Computed values

formula	space group	case	method	remark	result	experiment
monoclinic HfMgSi₂O₇	C2	-	PBE	-	min. optical phonon freq. at Γ (imag. as negative) 86.27 cm^-1	-
fcc elemental magnesium	-	-	optB88-vdW	-	volume 22.8 Å3/atom	Mg (P63/mmc): volume = 23.79 Å³/atom (diffraction)
rhombohedral MgPbSeTe	R3m	-	PW91	-	electron band mass 0.23 m_e	-
InGa3Te4	P3m1	-1.6% biaxial strain in the (0001) plane	LDA	doubtful: the gap is so narrow that the bands may be inverted	electron band mass 0.31 m_e	-
orthorhombic In₂SeS	Pmn2₁	-0.8% isotropic strain within the (001) plane	r²SCAN	-	volume 26.0 Å3/atom	-
Zn5S3Te2	R3m	-	Stillinger-Weber (force field)	-	elastic constant C44 26.00 GPa	-
PbZrO3	P4mm	-2% biaxial strain in the (001) plane	PET-MAD-S 1.6 (machine-learned potential)	-	min. optical phonon freq. at Γ (imag. as negative) -40.92 cm^-1	-
trigonal AlGa₂As₃	P3m1	-	MACE-MPA-0+D3(BJ) (machine-learned potential)	-	volume 22.8 Å3/atom	-
Mn3Co6Ga2Sn	P-3m1	-	PBEsol	-	DOS near E_F (about ±0.4 eV) 0.554 states/eV per atom; maximum site-projected spin moment 2.852 Bohr magnetons	-
trigonal GaIn₃Se₃S	P3m1	+2% isotropic strain within the (0001) plane	HSE06	-	calculated lowest direct band-gap energy E_dir 0.767 eV	-
hexagonal Ni₂FeCrP₂	P6̄2m	-	PBE	-	formation energy from the elements -0.48 eV/atom	-
tetragonal Ba₂YTaO₆ (barium yttrium tantalate)	P4/mmm	-	MACE-MPA-0+D3(BJ) (machine-learned potential)	without LO-TO splitting	top zone-centre optical mode 789 cm^-1	-
SnGeSeTe	-	free-standing 2D crystal, +0.8% uniaxial strain along the shortest lattice vector	LDA	-	calculated lowest direct band-gap energy E_dir 0.695 eV	-
monoclinic Pd₂CoFeB₄	Pm	-	SevenNet-l3i5 (machine-learned potential)	doubtful: it relaxed to a cell whose proportions differ from the given one's by over 8%; without LO-TO splitting	top zone-centre optical mode 813 cm^-1	-
hexagonal gallium mononitride	-	-	PBEsol	-	arithmetic mean of the Voigt and Reuss shear moduli 106.7 GPa; Hill Young's modulus E_H 269.3 GPa; elastic constant C11 343.0 GPa; elastic constant C12 127.5 GPa; elastic constant C13 93.18 GPa	shear modulus = 120 GPa (isotropic average), Young's modulus = 320 GPa, C11 = 390 GPa (single crystal, 300 K), C12 = 145 GPa (wurtzite), C13 = 106 GPa (single crystal, 300 K)
MgLu4Pd2Zn	R-3m	+1.2% biaxial strain in the (0001) plane	MACE-MPA-0 (machine-learned potential)	-	E_strain 2.424 meV per atom; mean in-plane stress σ_∥ (positive = tensile) 1.462 GPa	-
monoclinic Sn₂SiGe₃	Cm	under uniaxial strain of +0.5% in the [010] direction	r²SCAN	-	unit-cell parameter a 15.63 Å; lattice parameter b 4.191 Å; unit-cell parameter c 9.962 Å; calculated density 5.120 g/cm3; average nearest-neighbor distance 2.504 Å; min. Ge–1NN distance 2.386 Å	-
In2GaAlO6	P-6m2	+2.4% biaxial strain in the (0001) plane	PBEsol	-	strain perpendicular to the (0001) plane -2.243 %	-
hexagonal GaInAl₂O₆	P6̄m2	-	LDA	-	formation energy from the elements -2.28 eV/atom	-
trigonal Al₂InAs₃	P3m1	-1% isotropic strain within the (0001) plane	r²SCAN	-	volume 24.3 Å3/atom	-
rhombohedral TiWC	R3m	-	optB88-vdW	-	DOS near E_F (about ±0.2 eV) 0.717 states/eV per atom; Fermi velocity averaged over the Fermi surface 2.619 10⁵ m/s	-
monoclinic NaBiTi₂O₆ (BNT)	C2/m	-	MACE-MPA-0 (machine-learned potential)	-	relative total energy (R3 phase taken as zero) 10.83 meV per atom	-
monoclinic Hf₂BiKO₆	C2/m	-	r2SCAN+D3(BJ)	without LO-TO splitting	top zone-centre optical mode 777 cm^-1	-
pyrite iridium ditelluride	-	-	PBEsol	-	DOS near E_F (about ±0.4 eV) 0.669 states/eV per atom	-